First-principles data

Sc$_6$NiTe$_2$ (P$\bar{6}$2m), uniaxial strain ∥ [11$\bar{2}$0]: -0.8% / PBEsol / length of lattice vector a 7.699 angstrom / c 3.689 angstrom / density ρ 5.151 g/cm3 / mean NN distance 2.804 angstrom / minimum first-shell distance around Ni 2.585 angstrom / d$_{max}$ from Ni to its first coordination shell 2.630 angstrom; vs lab value: unstrained Sc6NiTe2 (P-62m): a = 7.741 Å (polycrystal, 295 K, powder X-ray diffraction)
wurtzite CdSe (P63mc) / PBEsol / length of lattice vector a 4.307 angstrom / c 7.030 angstrom / density ρ 5.628 g/cm3 / mean NN distance 2.636 angstrom; vs lab value: a = 4.3 Å (hexagonal, point group 6mm, single crystal), density 5.6738 g/cm³ (cadmoselite, X-ray density)